Crystal & Symmetry & Case & Theory & Remark & Result & experiment \\
\hline
CuCaAlAs2 & Pmmm & - & PET-OMat-S (machine-learned potential) & - & softest optical mode frequency at q = 0 (negative if unstable) -116.1 cm^-1 & - \\
rutile (TiO$_2$) & - & biaxial ε$_∥$ = -1%, (001) plane & PBEsol & - & strain energy 2.775 meV/atom; direction-averaged in-plane stress σ$_{ip}$ (positive for tension) -3.845 GPa & - \\
RuFe$_2$Pt & P4/mmm & biaxial ε$_∥$ = -0.5%, (001) plane & PBEsol & - & magnetic moment 0.00 Bohr magnetons per atom & - \\
TiTaNbN3 & Imm2 & +2.4% shear strain between [010] and [100] & PET-OMat-S (machine-learned potential) & - & strain energy 1.559 meV/atom; shear stress τ 2.004 GPa & - \\
Ba$_2$ZnMoO$_6$ & Fm-3m & - & HSE06@PBE & - & calculated smallest valence-to-conduction band gap at the same k-point 4.215 eV & - \\
HfZr$_2$MoC$_2$N$_2$ & Cm & biaxial ε$_∥$ = +2.25%, (001) plane & PBEsol & - & cell volume per atom 12.4 Å³ per atom & - \\
MgIn$_2$O$_4$ & I4/mmm & - & r²SCAN & - & formation energy from the elements -1.74 eV/atom & - \\
CoAgAl$_2$ & P4/mmm & uniaxial strain ε = +2% along [001] & MACE-MPA-0 (machine-learned potential) & - & softest optical mode frequency at q = 0 (negative if unstable) 78.74 cm^-1 & - \\
Ti$_2$HfCN$_2$ & P3m1 & - & SevenNet-l3i5 (machine-learned potential) & - & formation energy from the elements -1.50 eV/atom & - \\
ZnO & - & biaxial ε$_∥$ = -1.5%, (0001) plane & PBEsol & without LO-TO splitting & highest phonon wavenumber at q = 0 (without LO–TO splitting) 552 cm^-1 & unstrained ZnO (P63mc): highest zone-centre phonon = 551.7 cm⁻¹ (single crystal, 10 K, inelastic neutron scattering) \\
ZrSi2 & Fddd & - & PET-MAD-S 1.6 (machine-learned potential) & - & cell volume per atom 16.7 Å³ per atom & ZrSi2 (Cmcm): volume = 16.79 Å³/atom (diffraction) \\
MnVPSb & P3m1 & under 2 GPa & PBEsol & - & cell volume per atom 14.8 Å³ per atom & - \\
tetragonal Ru2Si3 & P-4c2 & - & PBEsol & - & cell volume per atom 13.6 Å³ per atom & volume = 13.47 Å³/atom (diffraction) \\
L10 NiCu & - & uniaxial strain ε = -1% along [110] & PBEsol & doubtful & electronic density of states near the Fermi level (within about 0.2 eV) 1.130 states/eV per atom & - \\
Hf$_5$MoC$_4$ & P-3m1 & under 2 GPa & PBEsol & - & cell volume per atom 14.2 Å³ per atom & - \\
GaBAs2 & P3m1 & - & PBE+D3 & doubtful & electronic density of states near the Fermi level (within about 0.2 eV) 0.039 states/eV per atom & - \\
InGaSSe & - & nanosheet & PBEsol+D3(BJ) & doubtful & CBM depth below vacuum 4.66 eV & - \\
Fe$_4$PtNi$_3$ & C2/m & biaxial ε$_∥$ = +1%, (001) plane & PET-OMat-S (machine-learned potential) & - & cell volume per atom 12.1 Å³ per atom & - \\
Nowotny–Juza LiZnN & - & biaxial ε$_∥$ = +1.6%, (110) plane & CHGNet 0.3.0 (machine-learned potential) & without LO-TO splitting & highest phonon wavenumber at q = 0 (without LO–TO splitting) 391 cm^-1 & - \\
tiemannite (HgSe) & - & biaxially strained by +2.4% in the (111) plane, cell otherwise fixed & r²SCAN & - & softest optical mode frequency at q = 0 (negative if unstable) 99.41 cm^-1 & - \\
CoPtAl$_2$ & Fm-3m & - & MACE-MPA-0 (machine-learned potential) & - & cell volume per atom 13.1 Å³ per atom & - \\
FeNiO2 & C2/m & - & PBEsol & - & length of lattice vector a 5.349 Å; b-axis lattice constant 2.841 Å; unit-cell parameter c 4.990 Å; ρ 6.704 g/cc; ⟨d$_{NN}$⟩ 2.059 Å; β (conventional cell) 106.8 ° & - \\
LiBiHf$_2$O$_6$ & Fm-3m & - & MACE-MPA-0 (machine-learned potential) & - & longitudinal wave speed c$_L$ in a polycrystal 5.721 km/s; polycrystalline transverse sound velocity 2.923 km/s; elastic Debye temperature θ$_D$ 406.7 K & - \\
ScTaO$_4$ & Cmc2$_1$ & - & PBEsol & doubtful & electron band mass 2.06 m_e & - \\
Ti$_2$TaNbN$_4$ & R3m & biaxial ε$_∥$ = +0.8%, (0001) plane & PBEsol & - & cell volume per atom 10.0 Å³ per atom & - \\
Au2ZnGeS4 & I-42m & - & PET-MAD-S 1.6 (machine-learned potential) & - & softest optical mode frequency at q = 0 (negative if unstable) -58.95 cm^-1 & - \\
InGaZnO4 & R3m & -0.5% uniaxial strain along [11-20] & PET-OMat-S (machine-learned potential) & - & strain energy 0.149 meV/atom; uniaxial stress (+ tensile, − compressive) -0.777 GPa & - \\
Ga3AlO6 & Cm & at 3 GPa & SevenNet-l3i5 (machine-learned potential) & - & cell volume per atom 10.4 Å³ per atom & - \\
Ag2NiSn & Fm-3m & on the lattice of Cu2NiSn & r²SCAN & - & magnetic moment 0.00 Bohr magnetons per atom & - \\
K$_2$ClBr & R-3m & biaxially strained by -3% in the (0001) plane, cell otherwise fixed & PBEsol & without LO-TO splitting & highest phonon wavenumber at q = 0 (without LO–TO splitting) 157 cm^-1 & - \\
CsGaO$_2$ & Fd-3m & under 10 GPa & r²SCAN & - & length of lattice vector a 8.184 Å; ρ 5.685 g/cc; ⟨d$_{NN}$⟩ 2.177 Å; shortest Cs–neighbor distance in the first coordination shell 3.393 Å; longest Cs bond length in the first coordination shell 3.544 Å; volume strain ε$_V$ -8.607 % & - \\
LiYSeTe & P3m1 & - & PBE & - & reciprocal of the direction-averaged inverse hole effective mass 0.365 m_e & - \\